First-principles data

1. B2 CdAu (Pm-3m): DFT-PBE N(E) within ~0.2 eV of E_F 0.258 states/eV per atom
2. face-centered cubic Au: revTPSS N(E) within ~0.2 eV of E_F 0.278 states/eV per atom, average v_F 13.61 10⁵ m/s, polycrystalline shear modulus in the Voigt-Reuss-Hill approximation 30.40 GPa, VRH-averaged elastic modulus E 86.30 GPa, elastic tensor component C11 199.8 GPa, elastic tensor component C12 167.1 GPa; vs measured: shear modulus 27.6 GPa (fcc, 293 K), Young's modulus 79 GPa, C11 190 GPa, C12 157 GPa (fcc, single crystal, 298 K)
3. TaRu2Ag (Fm-3m), at 10 GPa: LDA+SOC N(E) within ~0.2 eV of E_F 1.221 states/eV per atom, average v_F 3.205 10⁵ m/s
4. ZnLi (R3̄m, rhombohedral): DFT-PBEsol N(E) within ~0.2 eV of E_F 0.333 states/eV per atom
5. CdSiSe2 (P-6m2), -1% uniaxial strain along [0001]: DFT-PBEsol N(E) within ~0.2 eV of E_F 0.249 states/eV per atom
6. Co2GePd2Si5 (P4mm): DFT-PBEsol N(E) within ~0.2 eV of E_F 0.527 states/eV per atom
7. PtNiCu6 (P4/mmm), +4.5% biaxial strain in the (001) plane: BLYP N(E) within ~0.2 eV of E_F 0.457 states/eV per atom
8. D019 Fe3Sn (P63/mmc), no spin: DFT-PBE N(E) within ~0.2 eV of E_F 3.093 states/eV per atom, relative energy vs. the run started from ferromagnetic order 464.3 meV per Fe atom
9. Li₂Mg (Fd3̄m, cubic), biaxially strained by +2% in the (001) plane: DFT-PBE N(E) within ~0.2 eV of E_F 0.531 states/eV per atom, E_strain 1.945 meV/atom, mean biaxial stress (tension positive) 0.735 GPa
10. Ni (Fm3̄m, cubic): DFT-PBE N(E) within ~0.2 eV of E_F 1.675 states/eV per atom, average v_F 2.821 10⁵ m/s, spin polarization near the Fermi level -79.02 %, polycrystalline shear modulus in the Voigt-Reuss-Hill approximation 96.15 GPa, VRH-averaged elastic modulus E 248.9 GPa, elastic tensor component C11 281.6 GPa; vs measured: shear modulus 78 GPa (approximate value), Young's modulus 207 GPa, C11 245 GPa (fcc)
11. NbTaC₂ (P6̄m2, hexagonal), cell parameters taken from TaNbN₂: PBEsol+SOC N(E) within ~0.2 eV of E_F 0.717 states/eV per atom, average v_F 3.877 10⁵ m/s
12. Ga₅MgP₄ (R3m, rhombohedral): r2SCAN+rVV10 N(E) within ~0.2 eV of E_F 0.286 states/eV per atom
13. Cd2Ga3Al3 (P-4m2): DFT-PBE N(E) within ~0.2 eV of E_F 0.373 states/eV per atom
14. Cd5SeTe4 (I4/mmm), -1% uniaxial strain along [110]: DFT-PBEsol N(E) within ~0.2 eV of E_F 0.422 states/eV per atom, E_strain 0.807 meV/atom, applied uniaxial stress (σ > 0 for tension) -0.966 GPa
15. PdCoGe₂ (P2₁, monoclinic), biaxially strained by -1% in the (001) plane: DFT-PBE N(E) within ~0.2 eV of E_F 0.502 states/eV per atom
16. MnCrLa₂S₆ (Fm3̄m, cubic): DFT (LDA) N(E) within ~0.2 eV of E_F 0.330 states/eV per atom, spin polarization near the Fermi level 62.55 %, largest on-site spin moment 3.463 Bohr magnetons
17. La2PtO4 (I4/mmm): AM05 N(E) within ~0.2 eV of E_F 0.266 states/eV per atom
18. Sn₈AuSb (C222, orthorhombic): AM05 N(E) within ~0.2 eV of E_F 0.474 states/eV per atom
19. beta′-ZnAg (Pm3̄m, cubic), +0.5% uniaxial strain parallel to [111]: PBE+D3 N(E) within ~0.2 eV of E_F 0.250 states/eV per atom, average v_F 14.06 10⁵ m/s
20. ZrTa2TiSi4 (Pmm2): LAK N(E) within ~0.2 eV of E_F 0.429 states/eV per atom
21. fcc Cu: SCAN N(E) within ~0.2 eV of E_F 0.285 states/eV per atom, average v_F 11.44 10⁵ m/s
22. AgCo (Pm3̄m, cubic): DFT-PBE N(E) within ~0.2 eV of E_F 1.265 states/eV per atom, spin polarization near the Fermi level -77.14 %, elastic tensor component C11 112.4 GPa, elastic tensor component C12 135.1 GPa, elastic tensor component C44 98.68 GPa, largest on-site spin moment 1.751 Bohr magnetons
23. PtLiF₆ (R3̄, rhombohedral), -0.5% uniaxial strain parallel to [0001]: DFT-PBE N(E) within ~0.2 eV of E_F 1.008 states/eV per atom, E_strain 0.024 meV/atom, applied uniaxial stress (σ > 0 for tension) -0.186 GPa
24. Ga₂ScYN₄ (P4/mmm, tetragonal), cell parameters taken from YScAl₂N₄: DFT-PBEsol (remark: doubtful) N(E) within ~0.2 eV of E_F 0.056 states/eV per atom